When orthorhombic ordered Hf0.5Zr0.5O2 (space group Pmmn, orthorhombic) is calculated with PBE0@PBE, the theoretical band gap is 6.97 eV.
When a nanosheet of rhombohedral SnCdS2 (space group R3m, rhombohedral) (1L nanosheet) is calculated with PBE0@PBE, the theoretical band gap is 2.38 eV.
We ran DFT (PBEsol) on trigonal ZnMg2O3 (11-20) (space group P-3m1, trigonal) (thickness t = 4.5 Å) and found that its theoretical band gap is 0.51 eV.
We ran HSE06@PBE on Ga3AlSb2As2 (space group Pm) and found that its theoretical band gap is 0.96 eV.
We ran LDA (VWN) on a nanosheet of 1T-FeCl2 (3-layer-thick film) and found that its theoretical band gap is 0.00 eV.
We ran DFT (PBEsol) on trigonal AlBNP (space group P3m1, trigonal) and found that its theoretical band gap is 1.18 eV.
When monoclinic Li4H8O4IBr2Cl (space group Pm, monoclinic) is calculated with DFT (PBEsol), the theoretical band gap is 4.11 eV.
Experimentally, MgSiN2 (Pna21) has a band gap of 5.6 eV (X-ray emission and absorption). When rhombohedral MgSiN2 (space group R-3m, rhombohedral) is calculated with HSE06@PBE, the theoretical band gap is 5.78 eV.
When the (110) surface of WMoSi4 (space group Cmme) (7.8 Å film) is calculated with DFT (PBEsol), the theoretical band gap is 0.00 eV.
We ran DFT (PBE) on a nanosheet of tetragonal WAu2S4 (space group P-42m, tetragonal) (3-layer-thick film) and found that its theoretical band gap is 0.82 eV.
When cubic NbBaO3 is calculated with r2SCAN meta-GGA, the theoretical band gap is 0.00 eV.
In the lab, bulk InAs (zinc blende, F-43m) shows a band gap of 0.36 eV. We ran LDA (VWN) on rock-salt InAs (001) (space group Fm-3m, cubic) (thickness t = 17.3 Å) and found that its theoretical band gap is 0.00 eV.
When monoclinic ordered NbAs1.5P0.5 (010) (space group Cm, monoclinic) (thickness t = 10.0 Å) is calculated with HSE06 hybrid DFT, the theoretical band gap is 0.00 eV.
When L12 Ir3Ta (space group Pm-3m, cubic) is calculated with WC, the theoretical band gap is 0.00 eV.
When trigonal HfSSe (space group P-3m1, trigonal) is calculated with DFT (PBEsol), the theoretical band gap is 0.53 eV.
When cubic SrF2 (311) (space group Fm-3m, cubic) (thickness t = 5.3 Å) is calculated with DFT-LDA, the theoretical band gap is 4.86 eV.
As measured, bulk NbLiO3 (R3c) has an optical gap of 3.78 eV (single crystal, indirect, non-reduced crystal, optical absorption). We ran DFT-LDA on ferroelectric NbLiO3 (11-20) (thickness t = 7.8 Å) and found that its theoretical band gap is 2.92 eV.
We ran vdW-DF-cx on the (100) surface of AgSi4 (space group Fmmm) (7.4 Å film) and found that its theoretical band gap is 0.00 eV.
We ran HSE06@PBE on rhombohedral ordered Ga0.5Al0.5Sb (space group R3m, rhombohedral) and found that its theoretical band gap is 0.95 eV.
We ran PBE0@PBE on tetragonal Ba4H3FCl4 (space group I-42m, tetragonal) and found that its theoretical band gap is 5.63 eV.
Experiment gives bulk GaP (F-43m) a band gap of 2.27 eV. When zinc-blende GaP (110) (space group F-43m, cubic) (thickness t = 15.4 Å) is calculated with HSE06 hybrid DFT, the theoretical band gap is 1.75 eV.
When monoclinic ordered Ga0.5Al0.5P0.75As0.25 (010) (space group Cm, monoclinic) (thickness t = 3.9 Å) is calculated with HSE06@PBE, the theoretical band gap is 2.81 eV.
As measured, bulk Cu2GeS3 (Cc) has a band gap of 1.59 eV (exciton photoluminescence). When monoclinic Cu2GeS3 (010) (thickness t = 16.7 Å) is calculated with r2SCAN meta-GGA, the theoretical band gap is 0.61 eV.
When the (11-20) surface of CdHgTe2 (space group P3m1) (9.2 Å film) is calculated with AM05, the theoretical band gap is 1.47 eV.
We ran r2SCANh on 4H-MnBaO3 (remark: not the ground state) and found that its theoretical band gap is 1.93 eV.
Measurements on BN (hexagonal, P63/mmc) find a band gap of 5.9 eV (monolayer, 298 K, approximate value). When a sheet of BN (space group Fmm2) (4 layers) is calculated with r2SCAN meta-GGA, the theoretical band gap is 4.21 eV.
When a nanosheet of Bi2STe2 is calculated with HSE06@PBE, the theoretical band gap is 1.53 eV.
We ran WC on thortveitite-type Y2Si2O7 and found that its theoretical band gap is 4.85 eV.
When Cs2Te3 (space group Cmc21) is calculated with revTPSS, the theoretical band gap is 0.63 eV.
When bulk Al2Se3 (Cc) is measured, the band gap is 3.1 eV. We ran PBE0@PBE on monoclinic Al2Se3 (010) (space group Cc, monoclinic) (thickness t = 6.7 Å) and found that its theoretical band gap is 3.69 eV.
When a film with its surfaces parallel to the (100) planes of WP (thickness ≈ 9 Å, N substituted for the outermost P) is calculated with PW91, the theoretical band gap is 0.00 eV.
When AcOBr (space group P4/nmm) is calculated with r2SCAN meta-GGA, the theoretical band gap is 4.73 eV.